crystal & space group & case & measured & theory & remark & result \\
\hline
AuCuGe$_2$Sr & I$\bar{4}$m2 & (100) facet, 4.3 Å film & - & PET-OMat-S (machine-learned potential) & - & specific surface energy 0.7 J m⁻² \\
As$_3$K$_3$Mg$_2$O$_{12}$Zn & C2 & - & - & hybrid DFT (HSE06) & - & computed electronic band gap 5.5 eV \\
Zn7S3Te3Se & Cm & - & - & hybrid DFT (HSE06) & doubtful: it includes the strain energy of another functional's geometry & E$_{mix}$ (ref. Zn$_7$S$_3$Te$_4$ and Zn$_7$S$_3$Se$_4$, both Imm2) 4.218 meV/atom \\
F$_6$MgPd & R$\bar{3}$ & - & volume = 12.06 Å³/atom (diffraction) & r2SCAN+D3(BJ)-ATM & - & average volume per atom 12 Å³ per atom \\
TaTe$_4$ & C2/c & As at the Ta position, 1 in 6 & - & PET-OMat-S (machine-learned potential) & - & ΔE$_{sub}$ 2.4 eV \\
ZrNi2 & Fd-3m & - & - & hybrid DFT (HSE06) & - & DOS within ~0.4 eV of E$_F$ 0.627 states/eV per atom \\
CV$_3$Zr$_3$ & Fd$\bar{3}$m & Bi at the vanadium position (site 2 of 2), 1 in 12 & - & WC & - & DOS within ~0.4 eV of E$_F$ 1.215 states/eV per atom \\
AlCuPdRh & F$\bar{4}$3m & - & - & r2SCAN+SOC & - & DOS within ~0.4 eV of E$_F$ 0.340 states/eV per atom \\